When Ga<sub>3</sub>CoTi<sub>2</sub> (#123) is calculated with r²SCAN+rVV10, the electronic DOS in a window of about ±0.4 eV centered on the Fermi energy is 0.609 states/eV per atom, the spin polarization near the Fermi level is -8.95 % and the maximum local spin moment is 0.754 μB.

When Nb<sub>2</sub>Ti<sub>2</sub>CN<sub>3</sub> (#38) is calculated with MACE-MPA-0 (machine-learned potential) (remark: without LO-TO splitting), the highest optical phonon frequency at Γ is 590 1/cm.

We ran HSE06 hybrid DFT on Hg<sub>3</sub>Be<sub>3</sub>S<sub>4</sub>Se<sub>2</sub> (#156) and found that its average volume per atom is 20.6 Å³/atom.

We ran r2SCAN meta-GGA on cubic CaGeO3 perovskite (Pm-3m) and found that its average volume per atom is 10.4 Å³/atom. Measurements on CaGeO3 (Pnma) find a volume of 10.32 Å³/atom (diffraction).

When ScInAl2N4 (P2/m) is calculated with WC (remark: doubtful), the electron effective mass is 0.56 m₀.

When ScK<sub>2</sub>BO<sub>4</sub> (#82) is calculated with SevenNet-0 (machine-learned potential), the elastic stiffness constant C<sub>44</sub> is 30.15 GPa and the Poisson's ratio ν<sub>H</sub> in the Hill approximation is 0.330.

When SrNa<sub>4</sub>As<sub>2</sub> (#166) is calculated with HSE06 hybrid DFT (remark: doubtful: it includes the strain energy of another functional's geometry), the heat of formation is -0.66 eV per atom.

When AlGa<sub>5</sub>InP<sub>7</sub> (#160) is calculated with PET-OMat-S (machine-learned potential), the incompressibility is 73 GPa.

We ran r2SCAN meta-GGA on GaLiRb<sub>2</sub>F<sub>6</sub> (#225) and found that its static ε<sub>r</sub> is 9.0.

We ran r2SCAN meta-GGA on L12 trinickel aluminide (+1.6% (001) biaxial strain) and found that its electronic DOS in a window of about ±0.2 eV centered on the Fermi energy is 0.572 states/eV per atom, its Fermi velocity averaged over the Fermi surface is 3.077 10⁵ m/s, its spin polarization near the Fermi level is -62.66 %, its maximum local spin moment is 0.366 μB, its energy difference ΔE with respect to the unstrained lattice is 3.836 meV per atom and its avg. in-plane stress (+ = tension) is 3.362 GPa. Experiment gives unstrained Ni3Al (cubic Cu3Au type (L1_2), Pm-3m) an ordered moment of 0.075 μB (for Ni, magnetisation).

When γ-GeSi<sub>2</sub>N<sub>4</sub> (at 5 GPa) is calculated with r2SCAN meta-GGA, the average volume per atom is 8.6 Å³/atom.

When AuV (#51) is calculated with HSE06 hybrid DFT, the electronic DOS in a window of about ±0.2 eV centered on the Fermi energy is 0.623 states/eV per atom and the Fermi velocity averaged over the Fermi surface is 3.720 10⁵ m/s.